PbBi2S4 (space group Pnma) / r2SCAN+D3, Reuss's bound, as under hydrostatic pressure / bulk modulus B0: 19 GPa; vs experiment: bulk modulus 43.9 GPa (galenobismutite, single crystal, single-crystal X-ray diffraction)
Eu3In2P4 (space group #58) / PBE+D3 / total magnetic moment per atom: 2.3 μB per atom
zircon-type holmium vanadate / optB86b-vdW / formation energy per atom: -3.2 eV atom⁻¹
Mn3B4 (space group #71) / optB86b-vdW / cell parameter a: 2.946 Å / unit cell dimension b: 2.970 Å / unit-cell parameter c: 12.619 Å; vs experiment: a = 2.96, b = 3.032, c = 12.86 Å (diffraction, on the paper's own axes)
Cr5Si3 (space group #140) / optB88-vdW / total magnetic moment per atom: 0.0 μB per atom
GaSb (gallium(III) antimonide) / vdW-DF-cx / elastic stiffness constant C33: 77.7 GPa / elastic stiffness constant C44: 38.3 GPa / elastic stiffness constant C66: 38.3 GPa; vs experiment: C44 44.8 GPa (single crystal, 298 K, adiabatic)
francisite (BiCu3O2(SeO3)2Cl) / PBE+D3 (remark: of the electrons alone, at long wavelengths) / refractive index: 2.59 / birefringence: 0.448
spinel zinc chromite, lattice parameters and atomic positions from r2SCAN+U / hybrid DFT (HSE06) / calculated smallest direct band-gap energy Eg,dir: 4.59 eV